Formula & Space group & Theory & Volume [Å³ per atom] & experiment \\
\hline
AlBa$_3$Se$_4$Cl & Pnma, #62 & r2SCAN+rVV10 & 30.3 & volume 30.34 Å³/atom (296 K, diffraction) \\
C$_{24}$H$_{16}$Cd$_2$N$_{18}$ & P$\bar{1}$, #2 & r2SCAN+rVV10 & 10.5 & - \\
scandium tantalum tin carbide (Sc$_4$Ta$_2$Sn$_3$C$_3$) & C2/c, #15 & DFT (r2SCAN) & 17.0 & - \\
Ca2Au3 & Cmcm & DFT (r2SCAN) & 24.0 & - \\
K2PuSnBr8 & No. 10 & r2SCAN+rVV10 & 36.4 & - \\
AgAu$_4$Zn$_{15}$ intermetallic & P4/mmm, #123 & DFT (r2SCAN) & 14.8 & - \\
Y3Ni6Si2 & Im-3m & DFT (r2SCAN) & 15.1 & - \\
Cu$_3$Ag$_2$Au$_2$ intermetallic & C2/m, #12 & DFT (r2SCAN) & 15.0 & - \\
InFe$_2$Br$_6$Cl$_2$ & P1, #1 & r2SCAN+U+rVV10 & 31.8 & - \\
cesium thallium iridium iodide (Cs$_2$TlIrI$_6$) & Fm$\bar{3}$m, #225 & r2SCAN+rVV10 & 41.2 & - \\
tantalum platinum germanide (TaPtGe) & Pnma, #62 & DFT (r2SCAN) & 16.0 & - \\
GaHf$_4$C$_2$Te & P$\bar{6}$m2, #187 & DFT (r2SCAN) & 16.9 & - \\